With optB86b-vdW, we obtain for Sr2ScReO6 [Fm-3m] (+1.5% biaxial strain in the (001) plane) a computed Eg of 0.00 eV. With LDA, we obtain for Ti3C2Si [P63/mmc] a DOS near EF (about ±0.4 eV) of 0.316 states/eV per atom. With GGA-PBE, we obtain for monoclinic Bi2CSe [Cm] a heat of formation of 0.64 eV per atom. With MACE-MPA-0 (machine-learned potential), we obtain for tetragonal HLi4N [I4_1/a] (-2% (100) biaxial strain) an E_strain of -2.155 meV per atom and an average in-plane stress (tensile positive) of -0.829 GPa. Calculations on rhombohedral Sb2Se2SnTe2 [R-3m] (-0.8% (0001) biaxial strain) with LDA yield an atomic volume of 27.2 Å3/atom. Calculations on monoclinic NbNi6V [C2/m] with vdW-DF-C09 yield a heat of formation of -0.29 eV per atom. Calculations on monoclinic CuC5As3H4S [P2_1] (pressure: 4 GPa) with r2SCAN+rVV10 yield a DOS near EF (about ±0.4 eV) of 0.140 states/eV per atom. Calculations on a nanosheet of Bi3Br3Pt4Tl2 with r²SCAN (remark: doubtful) yield an E_vac − E_CBM of 3.69 eV. Calculations on a sheet of Sb2Te3 (-1% biaxial strain in its plane) with r²SCAN yield an E_vac − E_CBM of 3.83 eV. With GGA-PBEsol, we obtain for a nanosheet of S3Sb2 (biaxial strain ε∥ = +1.5%) a valence band maximum below the vacuum level of 5.43 eV. Calculations on rhombohedral BN2Sb [R3] with r2SCAN+D3(BJ) yield an atomic volume of 15.6 Å3/atom. Calculations on rhombohedral BiIn5Sb4 [R3m] (lattice fixed to that of Ga5Sb4Bi) with GGA-PBE (remark: doubtful: the gap is so narrow that the bands may be crossed or inverted) yield a computed Eg of 0.03 eV. Calculations on monoclinic GeO8Si3 [C2/m] (+1% (100) biaxial strain) with revPBE+D3(BJ) yield a conduction-band effective mass of 0.42 m₀. Calculations on hexagonal Se2SrTa [P-6m2] with GGA-PBE (remark: doubtful: it includes the strain energy of another functional's geometry) yield a heat of formation of -0.66 eV per atom. As measured, unstrained AgS2Sb (C2/c) has a volume of 23.17 Å³/atom (diffraction). With GGA-PBE, we obtain for α-AgS2Sb [C2/c] (-1.5% [001] uniaxial strain) an atomic volume of 24.6 Å3/atom. Calculations on Cu6SnGa [Pmm2] with SevenNet-l3i5 (machine-learned potential) yield an atomic volume of 13.5 Å3/atom.